First-principles data

1. tetragonal ordered Cd0.25Mg0.25Zn0.5Se [P-42m], +2.4% biaxial strain in the (110) plane: DFT (PBE) (remark: doubtful) static permittivity 11
2. Cu2SnS3 [Cc], -1% biaxial strain in the (001) plane: DFT (PBEsol) volume 19 Å³ per atom [expt.: unstrained Cu2SnS3 (Cc): volume = 20.06 Å³/atom (293 K, diffraction)]
3. Li2IrO3 [C2/m], +3% uniaxial strain along [001]: DFT (PBEsol) longest distance from O to its first shell of neighbours 2.451 Å, mean transverse strain -0.913 %
4. alpha-GaAsO4 [P3121], +2% biaxial strain in the (0001) plane, other dimensions held: HSE06@PBE theoretical band gap 4.8 eV
5. tetragonal barium ruthenium niobium oxide Ba2RuNbO6 [P4/mmm]: HSE03 theoretical band gap 0.0 eV
6. BaPbZr2O6 [Pmm2], -3% biaxial strain in the (010) plane: PET-OMat-S+D3(BJ) (machine-learned potential) energy relative to the unstrained cell 26.04 meV/atom, mean in-plane stress, positive in tension -10.14 GPa
7. Fe6GeSi [P4/mmm], +2% biaxial strain in the (001) plane: PW91 density of states within about 0.2 eV of the Fermi level 0.759 states/eV per atom, spin polarisation near the Fermi level -60.96 %, largest spin moment on one atom 2.307 μB
8. orthorhombic In3SbAs2 [Imm2]: DFT (PBEsol) density 5.635 g/cm³, mean distance to the nearest neighbour 2.665 Å, lattice constant a 4.411 Å, lattice constant b 13.23 Å, lattice constant c 6.223 Å, mean distance from the Sb site to its 4 nearest neighbours 2.802 Å
9. CuPt-ordered In0.5Ga0.5As [R3m], +2% biaxial strain in the (0001) plane: MACE-MPA-0 (machine-learned potential) volume 28 Å³ per atom
10. monoclinic intermetallic Ta4Co6RhCu [Cm], -1.6% biaxial strain in the (100) plane: SevenNet-l3i5 (machine-learned potential) volume 13 Å³ per atom
11. trigonal TaReS3Se [P3m1]: PBE+D3(BJ) energy of formation -0.7 eV per atom
12. TaWC2 [R-3m]: vdW-DF-C09 density of states within about 0.2 eV of the Fermi level 0.370 states/eV per atom, mean Fermi velocity 7.517 10⁵ m/s